{"formula": "K2TaBr6", "sg": "Fm-3m", "xc": "r2SCAN+SOC", "density of states within about 0.2 eV of the Fermi level [states/eV per atom]": 0.851}
{"formula": "Bi3Se4", "sg": "R-3m", "case": "[0001] axis strained uniaxially by -1%", "xc": "rev-vdW-DF2", "calculated band gap [eV]": 0.00}
{"formula": "MnFe4PdNi2", "sg": "Pmmm", "xc": "DFT-PBEsol", "net moment [μB per atom]": 1.94}
{"formula": "AgK5O2Se", "sg": "P4/mmm", "case": "[001] axis strained uniaxially by +1%", "xc": "DFT-HSE06", "lattice constant a [Å]": 5.263, "lattice constant c [Å]": 9.361, "density [g/cm³]": 2.654, "mean distance to the nearest neighbour [Å]": 2.537, "shortest distance from O to its first shell of neighbours [Å]": 2.017, "longest distance from O to its first shell of neighbours [Å]": 2.017}
{"formula": "Ta2AgNaN4", "sg": "P1", "xc": "PET-OMAD-S (machine-learned potential)", "energy of formation [eV per atom]": -0.71}
{"formula": "antifluorite Li2S", "xc": "DFT-PBEsol", "lattice constant a [Å]": 5.655, "density [g/cm³]": 1.688, "mean distance to the nearest neighbour [Å]": 2.449, "shortest distance from Li to another atom [Å]": 2.449, "experiment": "a = 5.7 Å (fluorite), density 1.63 g/cm³ (fluorite, X-ray)"}
{"formula": "In2Ni3Te2", "sg": "C2/m", "case": "+1.5% biaxial strain in (100), no Poisson relaxation", "xc": "vdW-DF-C09", "density of states within about 0.2 eV of the Fermi level [states/eV per atom]": 0.522, "energy relative to the unstrained cell [meV/atom]": 5.585, "mean in-plane stress, positive in tension [GPa]": 2.816}
{"formula": "AuNCO", "sg": "R-3", "case": "on the lattice of AgNCO", "xc": "r2SCAN+D3(BJ)", "mean electron mass [electron masses]": 1.17}
{"formula": "GeTeF6", "sg": "R-3", "xc": "DFT-PBEsol", "elastic Debye temperature [K]": 302.0}
{"formula": "PdPt5S12", "sg": "C2/m", "case": "+1.6% uniaxial deformation along [100], cell otherwise fixed", "xc": "rev-vdW-DF2", "calculated smallest direct gap [eV]": 0.663}
{"formula": "Hf3ZrO8", "sg": "Amm2", "case": "+2% biaxial strain in the (001) plane", "xc": "DFT-r2SCAN", "lattice constant a [Å]": 3.655, "lattice constant b [Å]": 7.308, "lattice constant c [Å]": 10.34, "density [g/cm³]": 9.079, "mean distance to the nearest neighbour [Å]": 2.082, "shortest distance from Zr to its first shell of neighbours [Å]": 2.090}
{"formula": "TiAu2F6", "sg": "P-31m", "xc": "DFT-PBEsol", "remark": "without LO-TO splitting", "top optical phonon [cm⁻¹]": 586}
{"formula": "C4H12Sb10S8", "sg": "P-1", "case": "under 2 GPa pressure", "xc": "DFT (LDA)", "mean electron mass [electron masses]": 0.66}
{"formula": "BiBa4O6", "sg": "R-3c", "xc": "DFT-PBEsol", "volume [Å³ per atom]": 18.6}
{"formula": "Sr10N4SeS3", "sg": "P1", "xc": "DFT-PBEsol", "volume [Å³ per atom]": 24.7}
{"formula": "TiRhCoTl", "sg": "I-4m2", "xc": "PET-OMat-S (machine-learned potential)", "volume [Å³ per atom]": 15.6}
{"formula": "Ni5Ru3", "sg": "Cmmm", "xc": "SevenNet-l3i5 (machine-learned potential)", "shear modulus (Hill average) [GPa]": 78.86, "Young's modulus (Hill average) [GPa]": 214.2, "Poisson's ratio (Hill average)": 0.358, "longitudinal speed of sound in a polycrystal [km/s]": 5.870, "transverse speed of sound in a polycrystal [km/s]": 2.759, "elastic Debye temperature [K]": 404.4}
{"formula": "Ti3RuZn2", "sg": "P4/mmm", "xc": "DFT-r2SCAN", "lattice constant a [Å]": 3.104, "lattice constant c [Å]": 9.322, "density [g/cm³]": 6.941, "mean distance to the nearest neighbour [Å]": 2.682}
{"formula": "AuCs5Cl4", "sg": "C2/m", "xc": "PET-OMAD-S+D3(BJ) (machine-learned potential)", "energy of formation [eV per atom]": -1.70}
{"formula": "2H-AlAgO2", "case": "+2.4% biaxial strain in (11-20), no Poisson relaxation", "xc": "DFT-HSE06", "mean distance to the nearest neighbour [Å]": 1.991, "shortest distance from Al to its first shell of neighbours [Å]": 1.935, "longest distance from Al to its first shell of neighbours [Å]": 1.968}
{"formula": "Ag2Ni4Mg5Li7", "sg": "Cm", "case": "under biaxial strain of +1% in the (001) plane", "xc": "SOGGA11", "density of states within about 0.4 eV of the Fermi level [states/eV per atom]": 0.447}
{"formula": "Hf2InCuO6", "sg": "R3", "xc": "MACE-MPA-0 (machine-learned potential)", "shear modulus (Hill average) [GPa]": 49.50, "Young's modulus (Hill average) [GPa]": 132.9, "elastic constant C11 [GPa]": 257.4, "elastic constant C12 [GPa]": 145.3, "elastic constant C13 [GPa]": 88.91, "elastic constant C33 [GPa]": 162.8}
{"formula": "InB3P3As", "sg": "Cm", "case": "under 2 GPa pressure", "xc": "SevenNet-0 (machine-learned potential)", "volume [Å³ per atom]": 14.6}
{"formula": "C8H4N2S2", "sg": "P2_1/c", "xc": "PET-OMAD-S+D3(BJ) (machine-learned potential)", "volume [Å³ per atom]": 11.0, "experiment": "volume 11.69 Å³/atom (153 K, diffraction)"}